{"compound": "Ti₃Re₈Al", "space_group": "#156", "method": "MACE-MPA-0 (machine-learned potential)", "shear modulus (Hill average) [GPa]": 80.57, "Young's modulus (Hill average) [GPa]": 220.6, "elastic constant C11 [GPa]": 421.5, "elastic constant C12 [GPa]": 237.2, "elastic constant C13 [GPa]": 200.3, "elastic constant C33 [GPa]": 413.0}
{"compound": "ScTi₃Co₈", "space_group": "#160", "method": "r²SCAN", "remark": "doubtful: a missing or small moment may come from starting with too little spin, or none", "formation energy [eV/atom]": -0.14}
{"compound": "Ti₄MnAg₃", "space_group": "#123", "method": "HSE", "remark": "doubtful: it includes the strain energy of another functional's geometry", "formation energy [eV/atom]": 0.15}
{"compound": "indium selenobromide (InSeBr)", "space_group": "#186", "method": "vdW-DF3-opt2", "volume [Å³/atom]": 28.2}
{"compound": "iridium monoboride (IrB)", "space_group": "#63", "system": "(010) plane strained biaxially by +1.5%", "method": "MACE-MPA-0 (machine-learned potential)", "energy relative to the unstrained cell [meV/atom]": 6.807, "mean in-plane stress, positive in tension [GPa]": 6.491}
{"compound": "O3-sodium cobalt oxide", "space_group": "#166", "method": "GGA-PBEsol", "density [g/cm³]": 5.099, "mean distance to the nearest neighbour [Å]": 2.023, "lattice constant a [Å]": 2.891, "lattice constant c [Å]": 15.38, "mean distance from the Na site to its 6 nearest neighbours [Å]": 2.314, "lab value": "a = 2.886, c = 15.587 Å (O3-type layered, 300 K, hexagonal setting, synchrotron powder XRD)"}
{"compound": "niobium(IV) sulfide (NbS₂)", "space_group": "#166", "method": "rev-vdW-DF2", "density of states within about 0.2 eV of the Fermi level [states/eV per atom]": 0.616, "mean Fermi velocity [10⁵ m/s]": 4.233}
{"compound": "Ba₂Hg₂AsSbF₂", "space_group": "#99", "method": "r²SCAN", "formation energy [eV/atom]": -1.89}
{"compound": "ordered SnS₀.₇₅Se₀.₂₅", "space_group": "#25", "system": "constrained to the Pb₄S₃Se lattice", "method": "vdW-DF-C09", "calculated band gap [eV]": 0.66, "lab value": "SnS0.75Se0.25 (alloy, orthorhombic, Pnma): smallest direct gap = 1.2 eV (film, UV-Vis transmission)"}
{"compound": "C10H6F2N4", "space_group": "P-1", "method": "BEEF-vdW", "calculated smallest direct gap [eV]": 1.772}
{"compound": "Ti2V2C3", "space_group": "R3m", "system": "+1% biaxial strain in the (0001) plane", "method": "PET-OMat-S (machine-learned potential)", "energy relative to the unstrained cell [meV/atom]": 3.119, "mean in-plane stress, positive in tension [GPa]": 4.486}
{"compound": "C₂H₆Mg", "space_group": "#14", "method": "r2SCAN+D3(BJ)", "calculated band gap [eV]": 3.01}